NiCu5 (Amm2), neutral Cu vacancy (site 3 of 5), 36-atom cell; GGA-PBEsol; average DOS within approximately ±0.4 eV of the Fermi level: 0.532 states/eV per atom
SrPtAs (I41md), (110) surface, 13.6 Å film; DFT-LDA (remark: doubtful: it includes the strain energy of another functional's geometry); surface energy γ: 0.95 J m-2
cubic NaAu<sub>3</sub>TiTe<sub>4</sub> (P-43m, cubic), Se replacing Te, 25% Se doping; TPSSh; calculated largest E<sub>g</sub> near the Fermi energy: 1.103 eV; calculated energy of the lowest unoccupied state relative to the highest occupied state: 1.103 eV
MgGa2Se4 (P-42m); HSE; calculated band gap: 2.25 eV; vs experimental value: MgGa2Se4 (defect chalcopyrite-like, tetragonal, I-4): band gap 2.96 eV (powder, 300 K, UV-Vis-NIR diffuse reflectance)